First-principles data

orthorhombic Nb₃CN₂ (Immm), sheared by +3% between the [010] and [001] axes / r2SCAN / density of states within about 0.2 eV of the Fermi level 0.353 states/eV per atom / energy relative to the unstrained cell 4.409 meV/atom / shear stress 4.205 GPa
monoclinic Ta₂Se (C2/m) / OFR2 / density of states within about 0.4 eV of the Fermi level 0.510 states/eV per atom
monoclinic RuYCa₂O₆ (C2/m) / SevenNet-0 (machine-learned potential) (remark: not the ground state) / volume 13.4 Å³ per atom
monoclinic Ti₂CoTe₄ (C2/m) / PET-OMat-S (machine-learned potential) / lowest optical phonon at the zone centre (negative if imaginary) 64.38 cm⁻¹
orthorhombic Ga₅PAs₃Sb (Imm2) / r2SCAN / lattice constant a 4.043 Å / lattice constant b 4.044 Å / lattice constant c 28.58 Å / density 5.161 g/cm³ / mean distance to the nearest neighbour 2.459 Å
LiAgCu4Ga2S8 (Amm2), +1% biaxial strain in the (010) plane / r2SCAN / density of states within about 0.4 eV of the Fermi level 0.647 states/eV per atom / energy relative to the unstrained cell 1.065 meV/atom / mean in-plane stress, positive in tension 0.864 GPa
tetragonal BiPd₆Sc (P4/mmm) / LDA / calculated band gap 0.00 eV
tetragonal Al₄Ni₂CoFeIr₄Zr₄ (I-42m), +1.5% (001) biaxial strain / PBEsol / volume 14.9 Å³ per atom
SrPdCoAl5 (Imm2) / PET-OMat-S (machine-learned potential) / shear modulus (Hill average) 38.76 GPa / Young's modulus (Hill average) 98.22 GPa / Poisson's ratio (Hill average) 0.267 / longitudinal speed of sound in a polycrystal 5.293 km/s / transverse speed of sound in a polycrystal 2.984 km/s / elastic Debye temperature 373.7 K
orthorhombic PtPd₇W (Imm2) / EAM (force field) / volume 15.1 Å³ per atom
tetragonal Al₄Cu₃La₂Ge (P-4m2), with the lattice vectors of La₂Au₃Al₄Ge / HSEsol+SOC / calculated band gap 0.00 eV
MnFe3Pd3Ni (Pmm2), +2.4% biaxial strain in the (001) plane / r2SCAN (remark: doubtful) / energy relative to the unstrained cell 14.45 meV/atom
BaCa3S4 (Cmmm), P-1 order / PET-OMat-S (machine-learned potential) / energy of formation -2.08 eV per atom
tetragonal SrRb₂F₂I₂ (I4/mmm), with the lattice vectors of Rb₂CaF₂I₂ / PBEsol+D3(BJ) / hole mass (harmonic mean over directions) 0.898 m_e
triclinic C₁₂H₁₁Cl₃CoN₆ (P-1) / RS-DDH / net moment 0.09 μB per atom
trigonal WTl₂F₆ (P-3m1) / PBEsol / density 7.857 g/cm³ / mean distance to the nearest neighbour 2.177 Å / lattice constant a 6.117 Å / lattice constant c 4.609 Å / mean distance from the W site to its 6 nearest neighbours 1.963 Å
tetragonal Ga₃AgSr (I4mm) / PBEsol / volume 20.8 Å³ per atom
monoclinic Ga₂MgSiAs₄ (C2) / PET-OMAD-S (machine-learned potential) / volume 23.1 Å³ per atom
C10H5ClO3 (P-1), at 4 GPa / HSE06+D3(BJ) / calculated smallest direct gap 3.824 eV
Ni2CuSn (Fm-3m) / LAK / calculated band gap 0.00 eV
trigonal La₃Sb₂Te (P-3m1) / LDA / volume 32.8 Å³ per atom
rhombohedral InLi₂KF₆ (R-3) / r2SCAN / mean electron mass 0.73 electron masses
triclinic C₃₄H₂₀F₄O₂ (P-1), at p = 6 GPa / r2SCAN+rVV10 / calculated band gap 0.98 eV
triclinic C₇H₆ClNO₄S (P-1), uniaxially strained by -1.5% along [001] / rVV10 (remark: doubtful: the cell may not be fully relaxed) / volume 10.7 Å³ per atom [measured: unstrained C7H6ClNO4S (P-1): volume 11.39 Å³/atom (298 K, diffraction)]